At the rev-vdW-DF2 level, WMoS3Se (P3m1) (-1% biaxial strain in the (0001) plane) shows a mh* (harmonic average over directions) of 0.861 m_e, a strain energy of 3.356 meV/atom and a mean in-plane stress σ∥ (positive = tensile) of -2.766 GPa.
According to DFT (PBEsol), W2GeSi3 (Amm2, orthorhombic) (-0.8% isotropic strain within the (001) plane) has a V/N of 14 Å3/atom.
According to CHGNet 0.3.0 (machine-learned potential), L12 TaIr3 has a V/N of 15 Å3/atom. In the lab, TaIr3 (Pm-3m) shows a volume of 14.70 Å³/atom (diffraction).
At the DFT (PBE) level, TiSi2O6 (C222, orthorhombic) (-1% isotropic strain within the (001) plane) shows a strain energy of 1.217 meV/atom and a mean in-plane stress σ∥ (positive = tensile) of -1.086 GPa.
At the PET-OMAD-S (machine-learned potential) level, LiI (P63mc, hexagonal) shows a Voigt–Reuss–Hill shear modulus of 3.52 GPa, a Young's modulus E in the Hill approximation of 9.76 GPa, an elastic stiffness c11 of 18.83 GPa, an elastic stiffness c12 of 12.59 GPa, an elastic stiffness c13 of 11.33 GPa and an elastic stiffness c33 of 21.45 GPa. In experiments on LiI (NaCl structure, Fm-3m), the Young's modulus is 27.45 GPa (polycrystal, 298 K, Voigt-Reuss-Hill average of single-crystal constants, from single-crystal elastic constants). In experiments on LiI (rock salt, Fm-3m), the shear modulus is 10.89 GPa (single crystal, 295 K, Hill average of single-crystal constants, ultrasonic pulse).
According to DFT (r2SCAN), HfWO4 (P21, monoclinic) (+2.4% uniaxial strain parallel to [100]) has a calculated VBM–CBM gap of 0.0 eV.
At the DFT-LDA level, YScAl2N4 (Pmm2, orthorhombic) (-4.5% uniaxial strain parallel to [100]) shows a V/N of 10 Å3/atom.
According to DFT (r2SCAN), Sc2GeSiO7 (Cm, monoclinic) has an effective mass of electrons of 2.17 m_e.
At the MACE-MPA-0 (machine-learned potential) level, PdPt3Si4 (Amm2, orthorhombic) (remark: without LO-TO splitting) shows a maximum zone-center phonon frequency (no LO-TO splitting) of 366 cm⁻¹.
At the SevenNet-0 (machine-learned potential) level, PbRu3O8 (Cmmm, orthorhombic) shows a V/N of 12 Å3/atom.
According to DFT (PBEsol), Mn2P (P-62m, hexagonal) has a magnetic moment per atom of 1.1 μB/atom.
At the CHGNet 0.3.0 (machine-learned potential) level, LaTaN2F2 (Cmc21) (+3.38% shear strain between [001] and [010]) shows a strain energy of 1.376 meV/atom and a σ_shear of 0.880 GPa.
According to GFN1-xTB (tight binding), MoW3S8 (Imm2, orthorhombic) ((010) in-plane biaxial strain of -3%, no out-of-plane cell relaxation) (remark: doubtful) has a mh* (harmonic average over directions) of 0.961 m_e.
At the DFT (PBE) level, TiCuSb (P63/mmc, hexagonal) (in the TiCuBi lattice) (remark: doubtful) shows a mean density of states in a window of roughly ±0.2 eV centred on EF of 1.321 states/eV per atom, a maximum local spin moment of 0.001 μB and a near-EF spin polarization of 16.32 %.
At the DFT (PBEsol) level, Ta2Ir3Pt3B2 (P4mm) (on the lattice of Hf2Ir3Pt3B2) shows a mean density of states in a window of roughly ±0.2 eV centred on EF of 0.398 states/eV per atom.
At the DFT (PBE) level, Ga2AlAs2Sb (I-4m2, tetragonal) (+1% isotropic strain within the (001) plane) shows a strain energy of 1.437 meV/atom and a mean in-plane stress σ∥ (positive = tensile) of 0.925 GPa.
At the WC level, GaAl2P3 (P3m1, trigonal) (in the GaAl2As3 lattice) shows an effective mass of electrons of 0.10 m_e.
According to DFT (r2SCAN), a two-dimensional crystal of Y2Sb4Te9 (in the Bi2Sb4Te9 lattice) has a calculated smallest direct gap of 1.241 eV.
According to MACE-MPA-0 (machine-learned potential), Ni8GeSi7 (Cm, monoclinic) (-1.5% isotropic strain within the (001) plane) has a V/N of 12 Å3/atom.
According to DFT (PBEsol), ScHfFe4 (F-43m) has a calculated density of 9.103 g/cm³, a ⟨dNN⟩ of 2.573 angstrom, a length of lattice vector a of 6.883 angstrom and a mean distance between the iron site and the 6 closest atoms of 2.433 angstrom.
According to DFT (PBEsol), a two-dimensional crystal of GeSSe (remark: doubtful) has a VBM depth below vacuum of 5.9 eV.
At the HSE06@PBE level, InAlN2 (P3m1, trigonal) shows a calculated smallest direct gap of 1.783 eV. In the lab, Al0.5In0.5N (alloy, wurtzite, P63mc) shows an optical gap of 2.56 eV (film, sputtered on sapphire, degenerate n-type 10^20-10^21 cm-3, Burstein-Moss shifted).
At the r²SCAN+SOC level, TiMoCN (R3m, rhombohedral) (remark: doubtful: it includes the strain energy of another functional's geometry) shows a ΔHf of -0.9 eV atom⁻¹.
At the DFT-LDA level, a sheet of BiSbTe3 (+1.5% biaxial strain in its plane) shows a lowest zone-center optical phonon frequency (negative if imaginary) of 42.65 cm⁻¹.
According to DFT (PBEsol), Nb3Al3C5 (P63/mmc) has an elastic stiffness c33 of 351.6 GPa, an elastic stiffness c44 of 185.0 GPa, a Poisson's ratio from the Hill-averaged bulk and shear moduli of 0.230, an isotropic aggregate VP of 8.742 km/s, a S-wave velocity of the polycrystalline material of 5.179 km/s and a θD from the mean sound velocity of 766.7 K.
At the MACE-MPA-0 (machine-learned potential) level, Co5Ga3Al2 (R-3m, rhombohedral) shows a Voigt–Reuss–Hill shear modulus of 92.56 GPa and a Young's modulus E in the Hill approximation of 237.9 GPa.
At the rigid-ion Morse (force field) level, Zn4SnSiO8 (F-43m, cubic) shows a V/N of 10 Å3/atom.
According to PET-MAD-S 1.6 (machine-learned potential), Ti4Ge3C (P-43m, cubic) has a lowest zone-center optical phonon frequency (negative if imaginary) of -74.98 cm⁻¹.
At the DFT-LDA level, a two-dimensional crystal of CdI2 (isotropic in-plane strain of +1.6%) shows a calculated smallest direct gap of 2.649 eV.
At the r²SCAN+rVV10 level, Zr2TaNbN4 (Pmm2) (+1% biaxial strain in the (001) plane) shows a mean density of states in a window of roughly ±0.2 eV centred on EF of 0.313 states/eV per atom.
According to PET-MAD-S 1.6 (machine-learned potential), Sc4YN5 (R-3m, rhombohedral) has an elastic stiffness c44 of 155.0 GPa, a Poisson's ratio from the Hill-averaged bulk and shear moduli of 0.169, an isotropic aggregate VP of 9.039 km/s, a S-wave velocity of the polycrystalline material of 5.707 km/s and a θD from the mean sound velocity of 818.5 K.
According to PBE0@PBE, monoclinic GaAlO3 (C2/m, monoclinic) (+0.75% isotropic strain within the (001) plane) has a calculated VBM–CBM gap of 5.8 eV. When GaAlO3 (alloy, R-3c) is measured, the band gap is 6.45 eV (film, XPS energy-loss onset).